First-principles data

| formula | space group | system | functional | remark | result | experimental value |
|---|---|---|---|---|---|---|
| yttrium orthoarsenate | I41/a | lattice parameters set to ScAsO4 values | LDA | without LO-TO splitting | maximum zone-center phonon frequency (no LO-TO splitting) 909 1/cm | unstrained YAsO4 (I41/amd): highest zone-centre phonon = 888 cm⁻¹ (powder, Raman) |
| BaSnS2 | P21/m | - | r2SCAN | - | vt (polycrystal) 1.821 km s⁻¹; Debye temperature from elastic constants 196.2 K | BaSnS2 (monoclinic, P21/c): Debye temperature = 198 K (powder, calorimetric, heat capacity) |
| SiGe8C | R3m | - | HSE06 | - | heat of formation 0.30 eV per atom | - |
| Hf2ZrSnSe6S2 | C2 | - | rVV10 | - | volume 25.6 Å³/atom | - |
| MnHfO3 | R-3 | - | PBEsol | - | lowest optical phonon frequency at Γ (imaginary shown as negative) 112.8 1/cm | - |
| Fe5In | P-3m1 | - | LDA | doubtful: it includes the strain energy of another functional's geometry | heat of formation 0.20 eV per atom | - |
| TiPd2 | I4/mmm | uniaxial strain ∥ [100]: +2% | r2SCAN | without LO-TO splitting | maximum zone-center phonon frequency (no LO-TO splitting) 211 1/cm | - |
| MoRuIrO6 | P3m1 | +1% equibiaxial strain in (0001) | PET-OMat-S (machine-learned potential) | - | volume 10.1 Å³/atom | - |